Computed values

Experiment gives AlN (P63mc) a volume of 10.43 Å³/atom (diffraction).
Task: estimate the PBE result for AlN.
Answer: volume per atom 10.7 Å³/atom

Task: estimate the PBE result for Sc6InSnC2 in Fm-3m.
Answer: volume per atom 18.7 Å³/atom

Experimentally, MgZn2 (P63/mmc) has a volume of 16.23 Å³/atom (diffraction).
Task: estimate the r²SCAN result for C15 MgZn2 in Fd-3m, cubic.
Answer: volume per atom 16.0 Å³/atom

Q: What does PBE give for Cs3KAg2Sb2 in Pm, monoclinic?
A: The volume per atom is 41.9 Å³/atom.

Task: estimate the rigid-ion Morse (force field) result for ilmenite MgSnO3 (at 3 GPa).
Answer: volume per atom 11.2 Å³/atom

Q: What does GFN1-xTB (tight binding) give for W2SSe3 in P2/m, monoclinic?
A: The volume per atom is 18.4 Å³/atom.

Task: estimate the PET-OMAD-S (machine-learned potential) result for ZrS2 in Pca21 (-1.5% uniaxial strain along [100]).
Answer: volume per atom 19.4 Å³/atom

Task: estimate the PBE result for TiRuIrAl in P4mm, tetragonal.
Answer: volume per atom 14.2 Å³/atom

Q: What does PBE+D4 give for Bi2Sb2Se3Te3 in Cm, monoclinic?
A: The volume per atom is 30.7 Å³/atom.

Q: What does r²SCAN+SOC give for AlLa in Pm-3m, cubic?
A: The volume per atom is 27.7 Å³/atom.

Q: What does r²SCAN give for TaTi2Al6 in C222, orthorhombic?
A: The volume per atom is 16.6 Å³/atom.

Task: estimate the MACE-MPA-0 (machine-learned potential) result for Pb2FeNbO6 in P4/mmm, tetragonal.
Answer: volume per atom 13.4 Å³/atom

Task: estimate the MACE-MPA-0 (machine-learned potential) result for AlBa2NbO6 in P4/mmm, tetragonal.
Answer: volume per atom 13.4 Å³/atom

Q: What does PBEsol give for Cu2Sc2S3Se in C2 (at 1 GPa)?
A: The volume per atom is 20.7 Å³/atom.

Experiment gives Pt (Fm-3m) at ambient pressure a volume of 15.08 Å³/atom (diffraction).
Task: estimate the AM05 result for Pt (at 10 GPa).
Answer: volume per atom 14.5 Å³/atom

Q: What does GFN1-xTB (tight binding) give for Sn2GeSi in P3m1, trigonal (at 4.5 GPa)?
A: The volume per atom is 26.3 Å³/atom.

Experiment gives K (Im-3m) a volume of 75.62 Å³/atom (diffraction).
Task: estimate the PET-MAD-S 1.6 (machine-learned potential) result for bcc K.
Answer: volume per atom 75.4 Å³/atom

Experimentally, NbRu2Al (Fm-3m) has a volume of 14.43 Å³/atom (diffraction).
Q: What does PBEsol give for NbRu2Al in P4/mmm?
A: The volume per atom is 14.6 Å³/atom.

Q: What does PET-MAD-S 1.6 (machine-learned potential) give for LuAlTa2Se8 in Cm, monoclinic?
A: The volume per atom is 26.4 Å³/atom.

Experimentally, TiO2 (P42/mnm) has a volume of 10.41 Å³/atom (diffraction).
Task: estimate the LAK result for fluorite TiO2 in Fm-3m, cubic.
Answer: volume per atom 9.4 Å³/atom

Task: estimate the PBE result for β-Ge3N4 in P63/m (+0.8% uniaxial strain along [0001]).
Answer: volume per atom 12.8 Å³/atom

Q: What does PBE+U give for GdRh4Al2Ge4 in I-42m, tetragonal?
A: The volume per atom is 17.9 Å³/atom.

In experiments on MgGeO3 (C2/c), the volume is 10.88 Å³/atom (293 K, diffraction).
Task: estimate the PBE result for MgGeO3 in Cm, monoclinic.
Answer: volume per atom 11.2 Å³/atom

Task: estimate the PET-MAD-S 1.6 (machine-learned potential) result for GaInN2 in P4/mmm, tetragonal.
Answer: volume per atom 11.1 Å³/atom